DFT results

| Crystal | Space group | System | Method | Remark | Result | lab value |
|---|---|---|---|---|---|---|
| orthorhombic Sn3PdLa4 | Pmm2, No. 25 | neutral tin on the lanthanum site (next to 2 La, 2 Pd and 5 Sn), 32-atom supercell, referenced to the pure elements | rev-vdW-DF2 | doubtful: it includes the strain energy of another functional's geometry | E_f 1.8 eV | - |
| HfVS2Te2 | P2/m | sheet, 1 layer | rev-vdW-DF2 | - | formation energy per atom -0.8 eV atom⁻¹ | - |
| NbMoN | P4/nmm | (101) surface, 11.4 Å film | PET-OMAD-S (machine-learned potential) | - | surface energy γ 3.0 J/m2 | - |
| monoclinic TaFeTe3 | P21/m, No. 11 | isolated sheet, 2L | HSE06+D3(BJ) | - | density of states N(E) averaged over approximately E_F ± 0.2 eV 0.256 states/eV per atom; largest local spin magnetic moment μ_spin 2.911 Bohr magnetons | - |
| tetragonal Al4Ni2CoIr | I4mm, No. 107 | - | HSE | - | density of states N(E) averaged over approximately E_F ± 0.2 eV 0.330 states/eV per atom | - |
| orthorhombic CuPd2Mg5 | Pbam, No. 55 | calcium-for-magnesium substitution (13-fold site), 1 in every 20 substituted | HISS | - | density of states N(E) averaged over approximately E_F ± 0.4 eV 0.281 states/eV per atom | - |
| YGe2NbO8 | I-4m2 | Al substituting for Ge (site 1 of 2), 1 in 8 | HSE | doubtful: the run may have ended in a false, metastable or unconverged electronic or spin state | computed maximum bandgap in the neighbourhood of the Fermi energy 4.515 eV; net spin magnetic moment per cell 0.250 Bohr magnetons; largest local spin magnetic moment μ_spin 0.022 Bohr magnetons | - |
| Ti5TaSb2 | P-4m2 | neutral Ti-on-Ta antisite, 32-atom cell | AM05 | - | density of states N(E) averaged over approximately E_F ± 0.4 eV 1.422 states/eV per atom | - |
| rhombohedral Al2In3PSb4 | R3m, No. 160 | (11-20)-oriented surface, 8.8 Å thick layer | r²SCAN | - | E_vac − E_VBM 5.1 eV | - |
| rhombohedral SnIn2CuAu2 | R3m, No. 160 | neutral copper on the gold site (next to 1 Cu, 4 In and 3 Sn), supercell size: 24 atoms | GGA-PBEsol | - | density of states N(E) averaged over approximately E_F ± 0.4 eV 0.358 states/eV per atom | - |
| trigonal Mo2TaN3 | P-31m, No. 162 | (10-10)-oriented surface, 8.6 Å thick layer | PET-MAD-S 1.6 (machine-learned potential) | - | surface energy γ 2.6 J/m2 | - |
| monoclinic Cu4Ag2As2Se3S5 | Cm, No. 8 | - | r²SCAN | - | cell volume per atom 21 Å^3/atom | - |
| AuInSb | F-43m | (110) surface, 7.1 Å film | HSE | doubtful: it includes the strain energy of another functional's geometry | surface energy γ 0.3 J/m2 | - |
| trigonal Pd2Si | P31m, No. 157 | platinum-for-palladium substitution (4-fold site), 1 in every 18 substituted | HSE | - | substitutional energy -0.1 eV | - |
| alpha-PbO2-type TiO2 | - | tellurium-for-titanium substitution, 1 in every 8 substituted | DD-RSH-CAM | - | computed maximum bandgap in the neighbourhood of the Fermi energy 3.022 eV; computed highest occupied to lowest unoccupied eigenvalue gap 3.022 eV | TiO2 (Pbcn): band gap = 3.18 eV (powder, nanostructure, valence-loss EELS and UV-VIS diffuse reflectance) |
| trigonal InCuAgAu | P3m1, No. 156 | - | GGA-PBEsol | - | density of states N(E) averaged over approximately E_F ± 0.4 eV 0.282 states/eV per atom | - |
| wurtzite ZnSe | P63mc | Ag substituting for Zn, 1 in 18 | GGA-PBEsol | - | computed maximum bandgap in the neighbourhood of the Fermi energy 1.101 eV; computed highest occupied to lowest unoccupied eigenvalue gap 0.000 eV | undoped ZnSe (wurtzite, P63mc): band gap = 2.8 eV |
| trigonal Ta6GeSe11 | P31m, No. 157 | middle impurity pair | r2SCAN+D3(BJ)-ATM+SOC | doubtful: it includes the strain energy of another functional's geometry | energy of the pair relative to the two isolated defects 0.199 eV | - |
| trigonal GaIn2As2Sb | P-3m1, No. 164 | - | HSE | doubtful: it includes the strain energy of another functional's geometry | formation energy per atom 0.0 eV atom⁻¹ | - |
| rhombohedral AlInSe2 | R3m, No. 160 | (11-20)-oriented surface, 3.7 Å thick layer | HSE | - | electron affinity 4.6 eV | - |
| monoclinic Al2Ga3As4Sb | Cm, No. 8 | neutral missing gallium atom (site 2 of 3), 30-atom supercell, referenced to the pure elements | r²SCAN | - | E_f 3.8 eV | - |
| monoclinic In2S3 | P21/m, No. 11 | - | GGA-PBEsol | - | computed smallest direct gap 1.216 eV | In2S3 (β, I41/amd): smallest direct gap = 2.03 eV (300 K, optical) |
| monoclinic Cu4PbSrO6 | C2/m, No. 12 | - | LAK | doubtful: it includes the strain energy of another functional's geometry | enthalpy of mixing ΔH_mix from the Cmmm end members SrCu2O3 and PbCu2O3 -2.915 meV/atom | - |
| tetragonal Ta3Ge2 | P4/mbm, No. 127 | - | r²SCAN | - | lattice parameter a 6.821 Å; cell parameter along the c axis 3.540 Å | - |
| TiIrSi | Pnma | Sc substituting for Ti, 1 in 8 | r²SCAN | - | substitutional energy -0.4 eV | - |
| BaCdO2 | Pnma | - | r²SCAN | - | cell volume per atom 17 Å^3/atom | volume = 16.86 Å³/atom (diffraction) |
| triclinic Pd2Ca5 | P-1, No. 2 | titanium-for-calcium substitution (4-fold site), 1 in every 20 substituted | r2SCAN+rVV10+SOC | - | density of states N(E) averaged over approximately E_F ± 0.4 eV 0.708 states/eV per atom | - |
| Sn3Ge7Si2 | C2 | neutral Ge vacancy (site 3 of 6), 36-atom cell | r2SCAN+SOC | - | density of states N(E) averaged over approximately E_F ± 0.4 eV 0.172 states/eV per atom | - |
| Sc4O5 | I4/m | - | MACE-MPA-0 (machine-learned potential) | - | elastic modulus C44 62.97 GPa; ν (Hill average) 0.252; longitudinal sound speed in the polycrystalline material 7.421 km s⁻¹; polycrystalline transverse sound velocity 4.274 km s⁻¹; elastic Debye temperature θ_D 616.0 K | - |
| In3Al3P2As4 | P3m1 | neutral As-on-In antisite (site 2 of 3), 48-atom cell, from the pure elements | LDA | doubtful: it includes the strain energy of another functional's geometry | E_f 1.6 eV | - |
| In5GaP6 | C2 | - | r²SCAN | - | formation energy per atom -0.4 eV atom⁻¹ | - |
| MnSc2Mg2S6 | - | slab cut parallel to the (110) plane, slab thickness of about 10 Å, indexed in the ordered cell, S atoms nearest the surface replaced with Te | BLYP | - | net spin moment 0.5 μ_B/atom | - |